First-principles data

With PBEsol, we obtain for YSi2 (yttrium disilicide) in P6/mmm, No. 191 a volume of 18.6 Å³ per atom. In experiments on it, the volume is 17.71 Å³/atom (diffraction).

With PET-OMat-S (machine-learned potential), we obtain for TaRuNiCu in Pmmm, No. 47 (-1.6% biaxial strain in the (001) plane) a volume of 13.3 Å³ per atom.